First-principles data

ZrVN2 in Pmmn by DFT-PBE → average volume per atom 10.3 Å3/atom
HfTaAlC in P3̄m1, +1.2% uniaxial strain along [0001] by DFT-PBE → average volume per atom 15.6 Å3/atom
Ga₆Te₃Se₂S, nanosheet by HSE06@PBE → calculated E_gap 2.15 eV
R-phase BiFeO₃, at 1.5 GPa by DFT-PBE → average volume per atom 12.6 Å3/atom; vs measured: BiFeO3 (R3c) at ambient pressure: volume = 12.48 Å³/atom (diffraction)
Hf₂CrN₃ in P6̄m2, at 4 GPa by DFT-PBE → D(E) averaged from about 0.2 eV below to about 0.2 eV above EF 0.451 states/eV per atom
rock-salt BaO by rSCAN → Voigt-Reuss-Hill Poisson ratio ν_VRH 0.279, longitudinal sound velocity vl (polycrystalline) 4.659 km/s, polycrystalline shear wave velocity 2.579 km/s, θD from elastic constants 307.5 K; vs measured: Poisson's ratio = 0.282 (rock salt, 280 K, adiabatic, Hill average of single-crystal constants, ultrasonic pulse), longitudinal speed of sound = 4.528 km/s (rock salt, 296 K, adiabatic, Hill average of single-crystal constants, ultrasonic pulse), transverse speed of sound = 2.43 km/s (rock salt, 298 K, adiabatic, Hill average of single-crystal constants, ultrasonic pulse), Debye temperature = 291.6 K (rock salt, 298 K, from elastic constants, Hill average of single-crystal constants)
CoNiCu in Imm2, -1.5% biaxial strain in the (100) plane by DFT-PBEsol → average volume per atom 10.5 Å3/atom
ZrSSe in P3̄m1 by B3LYP → calculated E_gap 1.11 eV; vs measured: band gap = 1.46 eV (single crystal, n-type, approximate)
Sr₂ZrVO₆ in P4/mmm by DFT-PBE → bulk modulus B0 163 GPa
ScH₂F in P4/mmm by SCAN → orientationally averaged effective hole mass (harmonic average) 0.676 m_0
Ga₂Al₂AsSb₃ in R3m by DFT-PBEsol (remark: without LO-TO splitting) → highest phonon wavenumber at q = 0 (without LO–TO splitting) 330 cm-1
InAl₇N₈ in Cm, +1.6% uniaxial strain along [100], other dimensions held by DFT-PBEsol → E(ε) − E(0) 2.859 meV per atom, uniaxial normal stress (compression negative) 5.353 GPa
rock-salt InN by PET-OMat-S (machine-learned potential) → formation energy 0.25 eV per atom; vs measured: InN (P63mc): formation enthalpy = -17 kJ/mol
Co2PtNiSi4 in Pm, -1% biaxial strain in the (001) plane by DFT-PBEsol → D(E) averaged from about 0.2 eV below to about 0.2 eV above EF 0.248 states/eV per atom, E(ε) − E(0) 2.949 meV per atom, mean in-plane stress (negative in compression) -3.744 GPa
VSn₂PtS₈, nanosheet, -0.8% biaxial strain in its plane by DFT-PBE → E_vac − EF 5.89 eV
MgZn₄CuO₆ in P3m1 by MACE-MPA-0 (machine-learned potential) → Hill shear modulus 34.31 GPa, Hill Young's modulus EH 94.47 GPa, elastic constant C11 184.7 GPa, elastic constant C12 114.0 GPa, elastic constant C13 95.24 GPa, elastic constant C33 172.6 GPa
K₂LiVS₄ in Fddd, +2% biaxial strain in the (001) plane, other dimensions held by r2SCAN+rVV10 → orientationally averaged effective hole mass (harmonic average) 1.809 m_0
HfGeO₄ in P4̄m2 by MACE-MPA-0 (machine-learned potential) → average volume per atom 10.8 Å3/atom; vs measured: HfGeO4 (I41/a): volume = 10.34 Å³/atom (diffraction)
SiP₂O₇ in P6₃/m, started as P63 by SCAN → calculated direct band gap 6.744 eV
PdSe₂ in Pa3̄, -2% uniaxial strain along [111] by SCAN → D(E) averaged from about 0.4 eV below to about 0.4 eV above EF 0.534 states/eV per atom
ZrSi5N8 in Pm by GFN1-xTB (tight binding) → bulk modulus B0 153 GPa
VMoS₅ in I4mm by DFT-PBE → formation energy -0.24 eV per atom
ThFe₄Al₈ in I4/mmm, +1.5% uniaxial strain along [110] by MACE-MPA-0 (machine-learned potential) → E(ε) − E(0) 1.659 meV per atom, uniaxial normal stress (compression negative) 2.358 GPa
BaPtP in P213, on the lattice of BaPtAs by DFT-PBEsol → nearest-neighbor distance averaged over all atoms 2.666 Å, average P-site bond length (3 nearest neighbors) 2.416 Å
GeSSe, nanosheet by DFT-PBE (remark: doubtful: the gap is so narrow that the bands may be crossed or inverted) → calculated E_gap 0.13 eV
Cs2AgInCl6 double perovskite in Fm-3m, +4.5% biaxial strain in the (001) plane by DFT-PBEsol → calculated E_gap 1.01 eV
SnSi3C4 in P3m1, +3% biaxial strain in the (0001) plane, other dimensions held by GW (G₀W₀@PBE) → calculated E_gap 1.94 eV
RuZrS₄ in Cmmm, at 2.5 GPa by DFT-PBE → calculated E_gap 0.00 eV
Ta₃FeS₆ in P6₃22 by hybrid DFT (HSE06) → largest single-site spin moment (m_max) 1.327 μ_B
Ba₃TaTi₂O₉ in P4/mmm, at 3 GPa by SevenNet-0 (machine-learned potential) → average volume per atom 13.3 Å3/atom
Hf₆Co₇Ga₁₆ in Fm3̄m by DFT-PBE → formation energy -0.39 eV per atom
Sr₂ScVO₆ in P2₁/c by PBE+U → lattice constant a 5.650 Å, lattice constant b 5.623 Å, c-axis length 9.735 Å, ∠(a, c) of the conventional cell 125.4 degrees